According to DFT-PBEsol, CoIn9KNi in P-6m2 (under biaxial strain of +1.2% in the (10-10) plane) has a volume per atom of 23 Å3/atom.

As measured, Fe3Ge (P63/mmc) has a volume of 12.21 Å³/atom (diffraction). According to PET-OMat-S (machine-learned potential), Fe3Ge in Pm-3m has a volume per atom of 12 Å3/atom.

Experimentally, unstrained SiTi (Pnma) has a density of 4.21 g/cm³ (X-ray). According to DFT-PBEsol, SiTi in Cmmm (under biaxial strain of +2% in the (100) plane) has an a of 3.549 angstrom, a unit-cell parameter b of 4.191 angstrom, a lattice constant c of 3.867 angstrom, a crystallographic density Dx of 4.386 g/cc, an avg. NN distance rNN of 2.624 angstrom and a smallest first-neighbour distance of silicon of 2.624 angstrom.

Experiment gives unstrained C (diamond, Fd-3m) a band gap of 5.5 eV (bulk). According to SCC-DFTB (tight binding), C in Ia-3 (under biaxial strain of -2.4% in the (110) plane) has a theoretical band gap of 4.2 eV.

According to PET-MAD-S 1.6 (machine-learned potential), hexagonal-diamond Ge (external pressure of 1.5 GPa) has a ΔH relative to the diamond-cubic phase of 18.47 meV per atom.

As measured, InN (F-43m) has a highest zone-centre phonon of 457 cm⁻¹ (film, Raman scattering). According to GFN1-xTB (tight binding), w-InN (under biaxial strain of -1.5% in the (11-20) plane) (remark: without LO-TO splitting) has a top zone-centre optical mode of 440 cm-1.

According to PBEsol+D3(BJ), alpha-Cl2Mg in R-3m (under biaxial strain of +3% in the (0001) plane) has an energy difference ΔE with respect to the unstrained lattice of 8.595 meV per atom and an average of the two in-plane principal stresses (tension taken as positive) of 2.367 GPa.

Experimentally, unstrained CSi (cubic, F-43m) has a smallest direct gap of 6.0 eV (300 K). At the HSE06@PBE level, wurtzite CSi (under biaxial strain of -1.5% in the (0001) plane) shows a theoretical smallest valence-to-conduction band gap at the same k-point of 5.294 eV.

At the DFT-PBEsol level, GaAlAsSb in C2/m shows a formation enthalpy of 0.0 eV per atom.

According to PET-MAD-S 1.6 (machine-learned potential), ordered In0.8Al0.2P in R3m has a volume per atom of 25 Å3/atom.

According to DFT-PBE, FeMnNi6 in P4/mmm has a D(E) averaged from about 0.2 eV below to about 0.2 eV above EF of 0.736 states/eV per atom, a spin polarisation of the electronic states near the Fermi level of -32.47 % and a largest on-site spin moment of 3.146 μB.

According to PBE+U, Eu5Zn5In in P-6m2 has an a of 5.773 angstrom and a lattice constant c of 10.46 angstrom.

According to DFT-PBE, IrNi2RuSi4Zr2 in C222 has a crystallographic density Dx of 7.955 g/cc, an avg. NN distance rNN of 2.453 angstrom, an a of 5.409 angstrom, a unit-cell parameter b of 10.08 angstrom, a lattice constant c of 5.404 angstrom and an average distance from the Ir site to its 4 nearest neighbors of 2.360 angstrom.

According to DFT (LDA), Ge2SbTe5V in P3m1 (ε_[11-20] = -0.5%, uniaxial) has a D(E) averaged from about 0.2 eV below to about 0.2 eV above EF of 0.449 states/eV per atom, a spin polarisation of the electronic states near the Fermi level of 91.38 % and a largest on-site spin moment of 2.605 μB.

At the SCAN level, O6PbSrTi2 in P4/mmm shows a volume per atom of 12 Å3/atom.

Measurements on Sn (Fd-3m) find a C11 of 69 GPa (cubic, single crystal), a C12 of 29.3 GPa (semiconducting form) and a C44 of 36 GPa (gray tin (α), single crystal). Measurements on Sn (I41/amd) find a Young's modulus of 44.3 GPa (tensile) and a Poisson's ratio of 0.36. Measurements on Sn (tetragonal, I41/amd) find a shear modulus of 18.4 GPa. According to PET-OMat-S (machine-learned potential), diamond cubic Sn has a VRH shear modulus G of 17.57 GPa, a polycrystalline Young's modulus (Hill) of 44.93 GPa, a single-crystal elastic constant C11 of 48.68 GPa, a single-crystal elastic constant C12 of 26.43 GPa, a single-crystal elastic constant C44 of 23.87 GPa and a ν (Hill average) of 0.279.

At the AM05 level, BaO6SrTi2 in P4mm (under biaxial strain of -1.5% in the (001) plane) shows a hole effective mass mh* harmonically averaged over directions of 1.281 mₑ.

At the DFT-r2SCAN level, CN4Ta2W3 in P-6m2 (under biaxial strain of +1% in the (11-20) plane) shows a strain component in the direction normal to (11-20) of -0.567 %.

According to GW (G₀W₀@LDA), ordered In0.5Al0.5Sb in P-4m2 (ε_[100] = +1%, uniaxial) has a theoretical smallest valence-to-conduction band gap at the same k-point of 0.907 eV.

At the DFT-PBEsol level, rocksalt INa (ε_[111] = -3%, uniaxial) shows a CBM effective mass of 0.26 mₑ.

At the DFT-PBE level, V5Cd2C3 in R-3m shows a volume per atom of 13 Å3/atom.

At the DFT (LDA) level, MgO4Sn2 in R3m shows a formation enthalpy of -2.0 eV per atom.

According to MACE-MPA-0 (machine-learned potential), GeHfSiTa in Pm (remark: without LO-TO splitting) has a top zone-centre optical mode of 368 cm-1.

At the vdW-DF-cx level, LaO6Sc2Y in Cm (under biaxial strain of -1% in the (001) plane) shows a CBM effective mass of 1.30 mₑ.